Task: estimate the PET-OMat-S (machine-learned potential) result for a sheet of Hf2N2ClBr.
Answer: average in-plane Young's modulus Y2D 129.1 N/m

Q: What does DFT-r2SCAN give for barium manganese fluoride (BaMnF4) (Cmc21, No. 36) (spins ferromagnetic)?
A: The formation energy from the elements is -3.57 eV/atom.

Q: What does r2SCAN+D3(BJ)-ATM give for Ga2LiNaSe4 (C2221, No. 20) (+0.5% uniaxial strain along [010])?
A: The hole effective mass (harmonic mean over directions) is 0.864 m_e.

Task: estimate the DFT-r2SCAN result for AuIn8Sb (C222).
Answer: formation energy from the elements -0.09 eV/atom

Task: estimate the DFT-PBE result for Ga3InP4 (R3m, No. 160) (+2.4% biaxial strain in the (11-20) plane, other dimensions held).
Answer: hole effective mass (harmonic mean over directions) 0.193 m_e

Q: What does PET-MAD-S 1.6 (machine-learned potential) give for copper gallium telluride (CuGaTe2) (R3m, No. 160)?
A: The GH is 22.76 GPa, the modulus of elasticity (Hill average) is 59.34 GPa, the total-energy difference E − E_I-42d is 55.58 meV atom⁻¹, the ν_VRH is 0.304, the longitudinal sound velocity vl (polycrystalline) is 3.718 km s⁻¹ and the vt (polycrystal) is 1.973 km s⁻¹.
Experiment gives CuGaTe2 (I-42d) a longitudinal speed of sound of 3.985 km/s (polycrystal, ultrasonic pulse-echo) and a transverse speed of sound of 2.072 km/s. Experiment gives CuGaTe2 (chalcopyrite, I-42d) a Young's modulus of 60.4 GPa (ultrasound).

Task: estimate the MACE-MPA-0+D3(BJ) (machine-learned potential) result for Au2Li7N3 (R-3m, No. 166).
Answer: bulk modulus 83 GPa

Task: estimate the DFT-PBE result for Nb4TiCN4 (R3m) (at 2.5 GPa).
Answer: cell volume per atom 10.6 Å³/atom

Q: What does DFT (LDA) give for MgZn7O8 (P3m1) (remark: doubtful: it includes the strain energy of another functional's geometry)?
A: The formation energy from the elements is -1.81 eV/atom.

Task: estimate the DFT-r2SCAN result for GeO4Si (Cmmm, No. 65) (at 6 GPa).
Answer: hole effective mass (harmonic mean over directions) 1.243 m_e

Q: What does DFT-PBE give for HfPtS4 (P2/m, No. 10)?
A: The CBM effective mass is 0.44 m_e.

Task: estimate the DFT (LDA) result for Bi2Se2Te (I-4m2, No. 119).
Answer: formation energy from the elements 0.05 eV/atom
As measured, Bi2Se2Te (R-3m) has a formation enthalpy of -128 kJ/mol, or -0.265 eV/atom.